Computed values

When LiAuH2S2 (Pm) (at 6 GPa) is calculated with DFT-PBEsol, the atomic volume is 13 A^3/atom. Experiment gives ZrPo (P63/mmc) a volume of 24.30 Å³/atom (diffraction). When ZrPo (P63/mmc) is calculated with PET-MAD-S 1.6 (machine-learned potential), the atomic volume is 27 A^3/atom. When C14H4I6N4 (P-1) is calculated with r2SCAN+D3(BJ), the atomic volume is 19 A^3/atom. When KLiSn4Cl10 (I422) (at 4.5 GPa) is calculated with DFT (r2SCAN), the atomic volume is 23 A^3/atom. We ran DFT-PBEsol on HfFeSb (P63mc) and found that its atomic volume is 17 A^3/atom. When calcium thioaluminate (CaAl2S4) (No. 97) (+0.8% uniaxial deformation along [100]) is calculated with DFT-PBEsol, the atomic volume is 21 A^3/atom. We ran DFT-PBEsol on Ti2CoNiSi2 (No. 160) (+2% isotropic strain within the (0001) plane) and found that its atomic volume is 15 A^3/atom. We ran PET-OMat-S (machine-learned potential) on Fe2TeS6 (No. 136) (10 GPa) and found that its atomic volume is 17 A^3/atom. We ran PET-OMat-S (machine-learned potential) on SrCaAu2In2 (No. 164) and found that its atomic volume is 26 A^3/atom. When ZrAlFe2Ir2Ga2 (P-4m2) is calculated with DFT (r2SCAN), the atomic volume is 14 A^3/atom. When VNiSi (No. 194) is calculated with DFT-PBEsol, the atomic volume is 12 A^3/atom. When HfVAl2N2 (No. 38) is calculated with MACE-MPA-0 (machine-learned potential), the atomic volume is 12 A^3/atom. We ran rVV10 on SnSc6Te10 (No. 166) (+1.5% isotropic strain within the (0001) plane) and found that its atomic volume is 32 A^3/atom. We ran PBEsol+D3 on BaCaSn2O6 (No. 123) and found that its atomic volume is 13 A^3/atom. When K2SnAs2 (No. 72) (+1.6% uniaxial deformation along [010]) is calculated with hybrid DFT (HSE06), the atomic volume is 34 A^3/atom. We ran BEEF-vdW on Ag4Al5 (No. 2) and found that its atomic volume is 17 A^3/atom.